rhombohedral Bi1 Ge1 Sb1 Se4 (space group R3m)
functional: r2SCAN+rVV10
remark: without LO-TO splitting
highest zone-center phonon frequency: 210 cm⁻¹

monoclinic Mg2 O7 Sb2 (space group C2/m)
functional: MACE-MPA-0 (machine-learned potential)
volume: 14.1 Å³ per atom

Mg2CdZnO4 (space group R3m)
functional: rVV10
formation energy: -2.10 eV per atom

orthorhombic C1 Mo3 N1 Zr1 (space group Imm2)
functional: DFT (PBEsol)
formation energy: -0.46 eV per atom

Ga2Al2As3Bi (space group Fmm2)
functional: DFT (r2SCAN)
formation energy: -0.37 eV per atom

rhombohedral As1 Ba3 H3 P2 Zn3 (space group R3)
functional: DFT (r2SCAN)
volume: 19.9 Å³ per atom

Nb2RuAg (space group P4/mmm), on the lattice of Nb2RuNi
functional: DFT (PBEsol)
remark: without LO-TO splitting
highest zone-center phonon frequency: 286 cm⁻¹

rhombohedral In1 Pt3 (space group R-3m)
functional: DFT (LDA)
volume: 15.7 Å³ per atom
experiment: In1 Pt3 (Pm-3m): volume = 15.86 Å³/atom (diffraction)